[PBEsol] CsYSTe [R3m, #160] (remark: without LO-TO splitting): highest zone-center phonon = 231 cm-1
[PBEsol] Ta₅Sn [Cmmm, #65] (remark: without LO-TO splitting): highest zone-center phonon = 213 cm-1
[PET-OMat-S (machine-learned potential)] Sc₄Au₃In [R3̄m, #166], at a pressure of 4.5 GPa (remark: without LO-TO splitting): highest zone-center phonon = 224 cm-1
[PET-OMat-S (machine-learned potential)] Pd5SiP [P4/mmm] (remark: without LO-TO splitting): highest zone-center phonon = 336 cm-1
[r2SCAN] molybdenum disilicide [P4/mmm, #123], lattice parameters set to FeSi₂ values (remark: without LO-TO splitting): highest zone-center phonon = 701 cm-1 [experimental value: unstrained MoSi2 (I4/mmm): highest zone-centre phonon 440 cm⁻¹ (Raman scattering)]
[SevenNet-0 (machine-learned potential)] TlGaF₆ [R3̄, #148] (remark: without LO-TO splitting): highest zone-center phonon = 555 cm-1
[PBEsol] Mg₄SnTe₅ [Immm, #71] (remark: without LO-TO splitting): highest zone-center phonon = 231 cm-1
[r2SCAN+D3(BJ)-ATM] Na₄AuHCl₂ [P2/m, #10] (remark: without LO-TO splitting): highest zone-center phonon = 532 cm-1
[r2SCAN+D3(BJ)] β-vanadium(V) oxide, (001) plane strained biaxially by +2.4%, remaining dimensions unchanged (remark: without LO-TO splitting): highest zone-center phonon = 1096 cm-1 [experimental value: unstrained V2O5 (P21/m): highest zone-centre phonon 1017 cm⁻¹ (powder, Raman spectroscopy)]
[HSE06] Hf₂Ti₂Al₃ [P6/mmm, #191] (remark: without LO-TO splitting): highest zone-center phonon = 468 cm-1
[PET-MAD-S 1.6 (machine-learned potential)] CsCaLaI₆ [P312, #149] (remark: without LO-TO splitting): highest zone-center phonon = 182 cm-1
[PBEsol] V3Nb [P4/mmm] (remark: without LO-TO splitting): highest zone-center phonon = 269 cm-1
[HSE06] CdLu₃N [Pm3̄m, #221] (remark: without LO-TO splitting): highest zone-center phonon = 372 cm-1
[PBEsol] Sc₆As₂PSe₃ [C2/m, #12] (remark: without LO-TO splitting): highest zone-center phonon = 317 cm-1
[PBEsol] SrLa2YRu [P4/mmm] (remark: without LO-TO splitting): highest zone-center phonon = 156 cm-1
[LDA] SnO [Pmn21], +0.75% shear strain between [100] and [010] (remark: without LO-TO splitting): highest zone-center phonon = 480 cm-1